First-principles data

compound	space group	theory	formation energy [eV per atom]	measured
VMn2	P-3m1	DFT (r2SCAN)	-0.14	-
cubic Laves phase ZrCo$_{2}$	-	DFT (r2SCAN)	-0.21	formation enthalpy -107 kJ/mol (298 K, direct synthesis calorimetry)